FeHfMnRh (P-42m)
functional: DFT (r2SCAN)
electronic density of states near the Fermi level (within about 0.4 eV): 0.896 states/eV per atom
electron spin polarization in an energy window around EF: -61.33 %
maximum local spin moment: 3.756 μ_B

AuC4CuK2 (P4/mmm)
functional: DFT (LDA)
B0: 50 GPa

V2RhPt (Cmmm)
functional: MACE-MPA-0 (machine-learned potential)
VRH shear modulus G: 111.4 GPa
Young's modulus E in the Hill approximation: 287.5 GPa
Voigt-Reuss-Hill Poisson ratio ν_VRH: 0.291
longitudinal sound velocity vl (polycrystalline): 5.638 km s⁻¹
isotropic aggregate VS: 3.062 km s⁻¹
Debye temperature (elastic): 422.3 K

B3Ba2N6NaSr2 (Fmmm)
functional: DFT-PBEsol
remark: without LO-TO splitting
highest phonon wavenumber at q = 0 (without LO–TO splitting): 1667 1/cm

delafossite CoO2Pt, under +2.25% shear between [1-100] and [0001]
functional: optB86b-vdW
electronic density of states near the Fermi level (within about 0.2 eV): 0.206 states/eV per atom
average Fermi velocity: 5.600 10⁵ m/s

IrPd (I41/amd)
functional: RPA@r²SCAN
formation energy from the elements: 0.10 eV per atom

Ca3NP2Y (Immm)
functional: DFT (r2SCAN)
VRH shear modulus G: 52.10 GPa
Young's modulus E in the Hill approximation: 126.2 GPa
Voigt-Reuss-Hill Poisson ratio ν_VRH: 0.212
longitudinal sound velocity vl (polycrystalline): 6.849 km s⁻¹
isotropic aggregate VS: 4.142 km s⁻¹

Rb2KAg3Sb2 (R-3m), -2% biaxial strain in the (10-10) plane
functional: DFT (r2SCAN)
volume: 32.9 Å^3/atom

TiNb5Al2 (P-4m2)
functional: SevenNet-l3i5 (machine-learned potential)
remark: without LO-TO splitting
highest phonon wavenumber at q = 0 (without LO–TO splitting): 299 1/cm

Ag2CoCu3 (P3m1)
functional: MS-PBEl
remark: doubtful: it includes the strain energy of another functional's geometry
formation energy from the elements: 0.18 eV per atom

Bi2C2GaInO2 (P3m1), in the unit cell of Y2InGaC2O2
functional: WC
electron band mass: 0.23 m₀

BaCu2O2 (I41/amd), -3% biaxial strain in the (110) plane
functional: PET-OMAD-S (machine-learned potential)
volume: 15.9 Å^3/atom
expt.: unstrained BaCu2O2 (I41/amd): volume = 16.48 Å³/atom (diffraction)

SrNi2P2 (I4/mmm), +1.2% biaxial strain in the (110) plane
functional: DFT-PBEsol
volume: 16.2 Å^3/atom

AlGaInSb3 (Cm), +1.5% axial strain in the [001] direction
functional: GW (G0W0 from r²SCAN)
computed smallest direct gap: 1.068 eV

Ba2Lu2O5 (Ima2)
functional: hybrid DFT (HSE06)
computed electronic band gap: 3.81 eV

As2Ba3BiNa3 (P-62m), at a pressure of 4.5 GPa
functional: BEEF-vdW
electron band mass: 0.25 m₀

manganese germanium nitride (P63/mmc)
functional: hybrid DFT (HSE06)
single-crystal elastic constant C13: 101.5 GPa
single-crystal elastic constant C33: 684.6 GPa
single-crystal elastic constant C44: 136.3 GPa
maximum local spin moment: 2.890 μ_B
Voigt-Reuss-Hill Poisson ratio ν_VRH: 0.212
longitudinal sound velocity vl (polycrystalline): 7.998 km s⁻¹
expt.: MnGeN2 (phase not stated): ordered moment = 4.8 μB (for Mn, 4.2 K)

C4F6 (R-3m), at a pressure of 4.5 GPa
functional: HSE06+D3
remark: doubtful
hole conductivity effective mass (directional harmonic mean): 4.852 m₀

NiP2Si (P-4m2)
functional: MS2
electronic density of states near the Fermi level (within about 0.2 eV): 0.393 states/eV per atom
average Fermi velocity: 4.953 10⁵ m/s

N (P-1), at 1 GPa
functional: rev-vdW-DF2
hole conductivity effective mass (directional harmonic mean): 4.260 m₀

neptunium monotelluride (Fm-3m)
functional: OFR2
total magnetic moment per atom: 2.22 Bohr magnetons per atom

YGaH6 (Fm-3m)
functional: hybrid DFT (HSE06)
B0: 47 GPa

Mg3MoN4 (Pmn21), (010) biaxial strain, ε∥ = +1.5%, ε⊥ = 0
functional: DFT-PBEsol
remark: doubtful
hole conductivity effective mass (directional harmonic mean): 1.740 m₀

AgPt4Y (F-43m)
functional: DFT-PBEsol
volume: 17.4 Å^3/atom

Ba6MnNi (P-31c)
functional: DFT (r2SCAN)
remark: not the ground state
isotropic aggregate VS: 1.265 km s⁻¹
Debye temperature (elastic): 112.7 K

Ni3RuY4 (I4/mmm), +0.75% isotropic strain within the (001) plane
functional: hybrid DFT (HSE06)
computed electronic band gap: 0.00 eV

AlS2 (P-1)
functional: TASK
computed smallest direct gap: 2.687 eV

HfZrTi2Pd2 (I4/mmm), I4/mmm order with 80% unlike pairs
functional: DFT (r2SCAN)
calculated density: 8.985 g/cc
mean NN distance: 2.811 Å
lattice parameter a: 4.503 Å
unit-cell edge length c: 21.08 Å

MoNbSe8Ta2 (Pmm2)
functional: r²SCAN+rVV10
electronic density of states near the Fermi level (within about 0.4 eV): 0.553 states/eV per atom

C5H12Cl2N4OZn (P-1)
functional: DFT (LDA)
hole conductivity effective mass (directional harmonic mean): 3.575 m₀

tantalum(IV) selenide (P42/mnm)
functional: DFT (r2SCAN)
calculated density: 8.072 g/cc
mean NN distance: 2.538 Å
lattice parameter a: 6.316 Å
unit-cell edge length c: 3.495 Å
mean distance d_avg of the 3 nearest atoms from the Se site: 2.567 Å
expt.: TaSe2 (2H, P63/mmc): density = 8.66 g/cm³

Cu2Fe2O6Te (C2/m)
functional: hybrid DFT (HSE06)
total magnetic moment per atom: 0.73 Bohr magnetons per atom